First-principles data

With PBE+D3, we obtain for GaAlSb2 (space group P3m1) a volume of 29.7 Å^3/atom. With SevenNet-l3i5+D3(BJ) (machine-learned potential), we obtain for Sc4YN5 (space group R-3m) a lowest optical phonon frequency at Γ (imaginary shown as negative) of 114.3 cm⁻¹. In experiments on unstrained K2SiF6 (Fm-3m), the refractive index is 1.34 (at 589 nm). With r2SCAN, we obtain for cubic potassium hexafluorosilicate (space group Fm-3m) (+3% (001) biaxial strain, out-of-plane dimension fixed) a lowest optical phonon frequency at Γ (imaginary shown as negative) of 34.65 cm⁻¹, a relative permittivity εr (electronic contribution, averaged over directions) of 1.817, a mean long-wavelength refractive index of 1.348 and a linear birefringence (e-ray index minus o-ray index) of -0.002. Calculations on TaNbN2 (space group Pmm2) (+1% biaxial strain in the (001) plane) with PBE yield an elastic strain energy of 4.872 meV atom⁻¹ and an average of the two in-plane principal stresses (tension taken as positive) of 7.109 GPa. With PBE, we obtain for CdZnO2 (space group P3m1) an elastic stiffness coefficient c44 of 20.91 GPa, an isotropic Poisson ratio (VRH) of 0.383, a vL (polycrystal) of 4.801 km/s, a polycrystalline transverse sound velocity of 2.090 km/s and a Debye temperature from elastic constants of 288.3 K. Calculations on La4AgAuCu2Se8 (space group P2) (+3% uniaxial strain along [010]) with PBE+D3(BJ) yield a calculated lowest direct bandgap of 1.091 eV. Calculations on potassium tantalate (KTaO3) (space group Pm-3m) (-3% (001) biaxial strain, out-of-plane dimension fixed) with PBE yield an elastic strain energy of 41.28 meV atom⁻¹ and an average of the two in-plane principal stresses (tension taken as positive) of -17.86 GPa. Calculations on a sheet of AsSbSTe2 (+1% biaxial strain in its plane) with PBE+SOC yield a calculated lowest direct bandgap of 0.746 eV. Calculations on orthorhombic ruthenium diboride (biaxially strained by +2.4% in the (001) plane) with r2SCAN+rVV10 yield an electronic DOS in a window of about ±0.2 eV centered on the Fermi energy of 0.193 states/eV per atom, an elastic strain energy of 19.21 meV atom⁻¹ and an average of the two in-plane principal stresses (tension taken as positive) of 13.89 GPa. With LDA, we obtain for CaAg2GeO4 (space group I-42m) (+1.6% uniaxial strain along [100]) a harmonic mean of the directional hole effective masses of 2.298 m_e, an elastic strain energy of 0.394 meV atom⁻¹ and a tension-positive uniaxial stress of 0.575 GPa. With PBEsol+D3, we obtain for GeSiO4 (space group Cm) (Cm ordering, 50% unlike pairs) (remark: doubtful: it includes the strain energy of another functional's geometry) an E_rel (reference: Cm ordering, 75% unlike pairs) of -1.219 meV atom⁻¹. Calculations on Hf2V2WMo (space group C2/m) with PBE yield a volume of 17.2 Å^3/atom. With PBE, we obtain for CsCl-type LiPd (space group Pm-3m) an electronic DOS in a window of about ±0.2 eV centered on the Fermi energy of 0.334 states/eV per atom, an average Fermi velocity of 7.505 10⁵ m/s, an arithmetic mean of the Voigt and Reuss shear moduli of 30.01 GPa, a modulus of elasticity (Hill average) of 79.39 GPa, an elastic stiffness coefficient c11 of 98.73 GPa and an elastic stiffness coefficient c12 of 62.49 GPa. With PBEsol, we obtain for LaAl2Ge2 (space group P-3m1) an electronic DOS in a window of about ±0.2 eV centered on the Fermi energy of 0.369 states/eV per atom. With EAM (force field), we obtain for L12 Pd3Fe a volume of 14.0 Å^3/atom. Calculations on Ga3AsSb2 (space group P3m1) (biaxially strained by +1% in the (0001) plane) with r2SCAN yield an elastic strain energy of 2.073 meV atom⁻¹ and an average of the two in-plane principal stresses (tension taken as positive) of 1.285 GPa.